DFT results

* Cu2ZnCl4 [I-42m]: HSE06 calculated Eg^dir 3.18 eV
* cubic PaUIr₂ [F-43m, cubic]: r2SCAN ΔEf -0.65 eV atom⁻¹
* tetragonal ThIrI [P4/nmm, tetragonal]: r²SCAN+rVV10 calculated energy band gap 0.00 eV
* orthorhombic Zr₆Os₇Si₅ [Imm2, orthorhombic]: PBE volume per atom 16.3 Å³ per atom
* tetragonal Gd₂Cu₅Ga₁₂ [I4/mmm, tetragonal]: r²SCAN+rVV10 (remark: the magnetic order is undecided) highest magnetic moment on any atom 7.10 μ_B, saturation magnetisation μ_0M_s 0.52 T, magnitude of the spin polarization at the Fermi level 4 %, lowest energy among non-FM spin configurations, referenced to FM 1 meV per magnetic atom
* Li2HgPd2O4 [C2/m]: r2SCAN mass per unit volume 7.13 g cm⁻³, energy relative to competing phases 80 meV/atom, cohesive energy Ec 3.59 eV atom⁻¹
* monoclinic Pb₂WO₅ [C2/m, monoclinic]: HSE06 calculated Eg^dir 4.29 eV [experiment: Pb2WO5 (C2/c): band gap = 3.4 eV (powder, UV/Vis reflectance edge)]
* orthorhombic NaTaS₃ [Cmcm, orthorhombic]: r2SCAN volume per atom 19.5 Å³ per atom
* orthorhombic K₂PtS₂ [Immm, orthorhombic]: r2SCAN calculated Eg^dir 2.07 eV
* NiB2O4 [C2/c]: PBE volume per atom 7.9 Å³ per atom
* RbCaYF6 [P-6]: HSE06 ΔEf -3.87 eV atom⁻¹
* cubic Ba₂CeWO₆ [Fm-3m, cubic]: r2SCAN highest magnetic moment on any atom 0.79 μ_B, saturation magnetisation μ_0M_s 0.15 T, lowest energy among non-FM spin configurations, referenced to FM 10 meV per magnetic atom
* RbCuSb2Se3S [Cmcm]: r²SCAN+rVV10 volume per atom 25.8 Å³ per atom
* trigonal LuHf₂N₂ [P-3m1, trigonal]: r2SCAN mass per unit volume 12.79 g cm⁻³, energy relative to competing phases 126 meV/atom, cohesive energy Ec 6.85 eV atom⁻¹, DOS(EF) 0.54 per eV per atom
* cubic K₂MnH₆ [Fm-3m, cubic]: PBE mass per unit volume 1.65 g cm⁻³, energy relative to competing phases -7 meV/atom, cohesive energy Ec 2.24 eV atom⁻¹
* monoclinic MgBe₂H₆ [C2, monoclinic]: r2SCAN ΔEf -0.13 eV atom⁻¹
* rhombohedral ZnBe₂N₂ [R-3m, rhombohedral]: HSE06 volume per atom 8.9 Å³ per atom
* tetragonal Pb₃Hf₂O₇ [I4/mmm, tetragonal]: HSE06+D3 ΔEf -2.27 eV atom⁻¹
* Mn2Ni3P3 [I4/mmm]: r2SCAN mass per unit volume 6.07 g cm⁻³, energy relative to competing phases 38 meV/atom, cohesive energy Ec 4.39 eV atom⁻¹, DOS(EF) 0.41 per eV per atom
* orthorhombic Bi₂O₃ [Cmc2₁, orthorhombic]: r²SCAN+rVV10 magnetic moment 0.00 μB/atom
* monoclinic Si(SeO₃)₂ [P2₁/c, monoclinic]: PBE volume per atom 12.8 Å³ per atom
* Ni₂SiO₄ olivine: r²SCAN+U bulk modulus B 162 GPa [experiment: bulk modulus = 164.5 GPa (Brillouin spectroscopy)]
* rhombohedral Sm₃Tl₄ [R-3, rhombohedral]: PBE ΔEf -0.36 eV atom⁻¹
* tetragonal LiZn₂InSe₄ [I-4, tetragonal]: G0W0@r²SCAN calculated Eg,dir − Eg (G0W0, no excitonic effects) 0.00 eV